First-principles data

crystal  symmetry  system  theory  remark  result  experimental value
Lu3C2  C2/m  (40-1) surface  DFT-r2SCAN  -  work function 3.1 eV  -
Sr<sub>4</sub>PtO<sub>6</sub>  Cmce  -  DFT-r2SCAN  -  density 6.45 g/cm³; energy above competing phases 42 meV/atom; cohesive energy 5.17 eV/atom  -
LiZr2N3  P-3m1  -  r²SCANh  -  theoretical least direct gap 3.44 eV; theoretical band gap with spin-orbit coupling 2.80 eV; density 5.42 g/cm³; energy above competing phases 49 meV/atom  -
AlSeF<sub>7</sub>  P-1  -  evGW0 from r²SCAN  -  least direct gap by evGW0 10.33 eV  -
Na<sub>2</sub>TeO<sub>3</sub>  P2<sub>1</sub>/c  -  r²SCAN+rVV10  -  shear modulus 29 GPa; Young's modulus 71 GPa  -
HgAs<sub>2</sub>  P-3m1  (0001) facet  DFT-r2SCAN  on (0001), next to Hg  barrier to splitting gaseous H2 in r2SCAN 1.51 eV; energy of H2's fragments side by side in r2SCAN 1.13 eV; transition-state energy for splitting H2 in r2SCAN 1.51 eV  -
BiHf<sub>7</sub>Si<sub>7</sub>BO<sub>32</sub>  Pmm2  (110) facet  r²SCAN+rVV10  may be polar  surface energy 1.6 J/m2  -
Ba<sub>3</sub>Pb<sub>2</sub>O<sub>3</sub>  P4/nmm  -  r²SCAN+rVV10  -  bulk modulus 64 GPa  -
Zr<sub>7</sub>SiAs<sub>6</sub>  R-3  -  DFT-r2SCAN  -  volume 20 Å³/atom  -
BeZnSi2As4  Pc  neutral Zn vacancy, Zn-rich  DFT-r2SCAN  -  formation energy 2.6 eV  -
CsAlGeO<sub>4</sub>  Pna2<sub>1</sub>  (100) facet  DFT-r2SCAN  -  surface energy 0.6 J/m2  -
Tb2Tc3Ga  P63/mmc  -  DFT-r2SCAN  -  formation energy -0.4 eV/atom  -
Na<sub>4</sub>MoO<sub>5</sub>  P-1  -  DFT-r2SCAN  -  bulk modulus 54 GPa  -
ZrTe  R-3m  -  a learned potential, on a structure that the potential relaxed and DFT didn't  -  volume by a learned potential, on a structure that it relaxed and DFT didn't 24.80 Å³ per atom; formation energy by a learned potential, on a structure that it relaxed and DFT didn't -0.878 eV per atom; energy above rivals by a learned potential, on a structure that it relaxed and DFT didn't 194 meV per atom  ZrTe (P-6m2): volume = 23.63 Å³/atom (diffraction)
AgScZrTiTe6  P312  (0001) surface  the study of adsorption in HSE06+D4 (starting from r²SCAN's structures)  -  adsorption energy of H by HSE06+D4 1.02 eV; adsorption energy of CO by HSE06+D4 -0.70 eV; adsorption energy of H less that of CO by HSE06+D4 1.72 eV  -
eskolaite (Cr<sub>2</sub>O<sub>3</sub>)  -  -  r²SCAN+U  -  theoretical band gap 3.0 eV  band gap = 3.5 eV (eskolaite)